Crystal & Space group & Case & Theory & Result & experiment \\
\hline
orthorhombic CaRh₅P₃ & Cmcm, No. 63 & - & r²SCAN & magnetization M 0.00 μB/atom & - \\
hexagonal Zr₂N₂S & P6₃/mmc, No. 194 & - & HSE & calculated bandgap 1.43 eV & Zr2N2S (P63/mmc): optical gap 2.9 eV (film, nanostructure, 99 nm, ellipsometry) \\
trigonal Ba₄Nb₂O₉ & P321, No. 150 & - & G0W0 with spin-orbit coupling & calculated bandgap 5.77 eV & - \\
monoclinic V₂Cr₂C₃(201) surface & C2/m, No. 12 & - & r²SCAN & electron work function 4.12 eV & - \\
orthorhombic YCoSn & Pnma, No. 62 & - & r²SCAN & density 7.00 g/cc; formation energy with respect to competing phases 66 meV/atom; cohesive energy (E_coh) 4.54 eV atom⁻¹; DOS at the Fermi level 0.53 per eV per atom & - \\
cubic ordered In₁.₅Ga₀.₅O₃ & Ia3̄, No. 206 & - & r²SCAN & density 6.91 g/cc; formation energy with respect to competing phases 39 meV/atom; cohesive energy (E_coh) 4.58 eV atom⁻¹ & - \\
monoclinic Ta₂Cr₂C₃(101) surface & C2/m, No. 12 & - & r²SCAN & electron work function 3.76 eV & - \\
β-dicalcium silicate & P2₁/c, No. 14 & - & r2SCAN0 & magnetization M 0.00 μB/atom & - \\
rhombohedral CdIn₄As₄Se(112̄3) surface & R3m, No. 160 & - & r2SCAN+rVV10 & surface energy γ 0.74 J/m² & - \\
Ca4P2O & I4/mmm & - & r2SCAN+rVV10 & E_form -1.93 eV atom⁻¹ & - \\
monoclinic MnW(PO₄)₂ & P2₁/m, No. 11 & - & r2SCAN+U & calculated bandgap 2.00 eV & - \\
BaPtH4 & Immm & - & r²SCAN & volume 14.2 Å^3/atom & - \\
rhombohedral PaCF & R3̄m, No. 166 & - & the RPA on the bulk modulus (on r2SCAN's orbitals) & bulk modulus in the random-phase approximation 161 GPa & - \\
orthorhombic Ac₂MnO₅ & Pnma, No. 62 & - & r2SCAN+rVV10 & shear modulus of elasticity 77 GPa; Young's modulus of elasticity 194 GPa & - \\
orthorhombic Hf₃V₂Ga₆ & Pmmn, No. 59 & - & r²SCAN & largest atomic magnetic moment 1.54 Bohr magnetons; magnetic polarization J 0.00 T; magnitude of the spin polarization at the Fermi level 0.00 %; ferromagnetic stabilization energy relative to the lowest competing magnetic order -95 meV per magnetic atom & - \\
orthorhombic LiPrSb & Pnma, No. 62 & - & r²SCAN & density 5.96 g/cc; formation energy with respect to competing phases 9 meV/atom; DOS at the Fermi level 0.14 per eV per atom & - \\
monoclinic Ba₅Ru₂O₉(O₂) & C2/c, No. 15 & (001) slab & r²SCAN & ionization potential (IP) 2.86 eV & - \\
perovskite-type CdVO₃ & - & - & r2SCAN+DMFT at 600 K, paramagnetic & largest DMFT instantaneous local moment m_inst along the spin quantisation axis 1.56 Bohr magnetons; largest long-lived local moment along one axis in paramagnetic DMFT 0.64 Bohr magnetons; DMFT band gap in the paramagnetic phase 0.0 eV & - \\
TaMn2B4 & Immm & (112) surface & r²SCAN & surface energy γ 2.44 J/m² & - \\
monoclinic tristrontium aluminate & C2/c, No. 15 & - & diffusion Monte Carlo on cohesion (with LDA's fixed nodes) & DMC atomization energy per atom 5.79 eV atom⁻¹ & - \\
LaRhPt3B & P6/mmm & - & r²SCAN & volume 16.5 Å^3/atom & - \\
trigonal BaCa₂Br₆ & P3̄1m, No. 162 & - & r²SCAN & calculated bandgap 5.44 eV & - \\
inverse Heusler Mn2CoSi & F-43m & - & r²SCAN & magnetization M 0.75 μB/atom & - \\
rhombohedral LaSiTe₃ & R3̄, No. 148 & - & HSE & calculated direct band gap 1.73 eV & - \\